First-principles data

NaCl-type LaS
functional: DFT-PBEsol
density of states within about 0.2 eV of the Fermi level: 0.541 states/eV per atom
mean Fermi velocity: 7.306 10⁵ m/s

cubic SrRuO$_3$ (space group Pm$\bar{3}$m, #221)
functional: DFT-PBE
density of states within about 0.2 eV of the Fermi level: 0.503 states/eV per atom
spin polarisation near the Fermi level: 1.21 %
largest spin moment on one atom: 0.913 μB
experiment: SrRuO3 (perovskite, Pnma): ordered moment 1.4 μB (for Ru, neutron diffraction)

MnGeSSe (space group Pm)
functional: rev-vdW-DF2
density of states within about 0.2 eV of the Fermi level: 0.240 states/eV per atom
spin polarisation near the Fermi level: 5.94 %
largest spin moment on one atom: 4.282 μB

double perovskite Sr$_2$CuWO$_6$, +3% uniaxial strain along [100]
functional: AM05
density of states within about 0.2 eV of the Fermi level: 0.444 states/eV per atom
largest spin moment on one atom: 0.000 μB
experiment: unstrained Sr2CuWO6 (I4/m): ordered moment 0.57 μB (for Cu, 3 K, high-flux neutron powder diffraction)

cubic Laves phase CaPt$_2$, at 1.5 GPa
functional: DFT (r2SCAN)
density of states within about 0.2 eV of the Fermi level: 0.656 states/eV per atom

WC (space group P63mc)
functional: DFT-PBE
density of states within about 0.2 eV of the Fermi level: 0.248 states/eV per atom

SnWTe4 (space group P-6m2), +3% biaxial strain in the (0001) plane, other dimensions held
functional: DFT (LDA)
density of states within about 0.2 eV of the Fermi level: 0.393 states/eV per atom

cubic Fe (space group Fm$\bar{3}$m, #225)
functional: DFT-PBE
remark: doubtful
density of states within about 0.2 eV of the Fermi level: 1.736 states/eV per atom
mean Fermi velocity: 3.573 10⁵ m/s
shear modulus (Hill average): 171.5 GPa
Young's modulus (Hill average): 429.0 GPa
elastic constant C11: 423.9 GPa
elastic constant C12: 218.3 GPa
experiment: Fe (Im-3m): shear modulus 80 GPa (average value for common material); Fe (bcc, Im-3m): Young's modulus 200 GPa (average)

orthorhombic WTiO$_4$ (space group Cmmm, #65), +0.8% uniaxial strain along [010]
functional: DFT-PBE
density of states within about 0.2 eV of the Fermi level: 0.634 states/eV per atom
energy relative to the unstrained cell: 0.833 meV/atom
uniaxial stress, positive in tension: 2.904 GPa

trigonal SnMoS$_4$ (space group P3m1, #156)
functional: SCAN
density of states within about 0.2 eV of the Fermi level: 0.223 states/eV per atom

orthorhombic Ag$_2$CuSn (space group Pmn2$_1$, #31), -1.5% biaxial strain in the (001) plane
functional: DFT (r2SCAN)
density of states within about 0.2 eV of the Fermi level: 0.253 states/eV per atom
energy relative to the unstrained cell: 2.864 meV/atom
mean in-plane stress, positive in tension: -1.685 GPa

trigonal Mn$_2$PdSSe$_2$ (space group P3m1, #156)
functional: DFT-PBEsol
density of states within about 0.2 eV of the Fermi level: 0.339 states/eV per atom
spin polarisation near the Fermi level: 59.49 %
largest spin moment on one atom: 3.734 μB